Simulation summary

At the PBEsol level, Cs3Bi2Br9 in P-3m1 (+1.5% biaxial strain in the (0001) plane) shows a V/N of 38.7 Å^3/atom. Measurements on unstrained Cs3Bi2Br9 (P-3m1) find a volume of 38.79 Å³/atom (diffraction).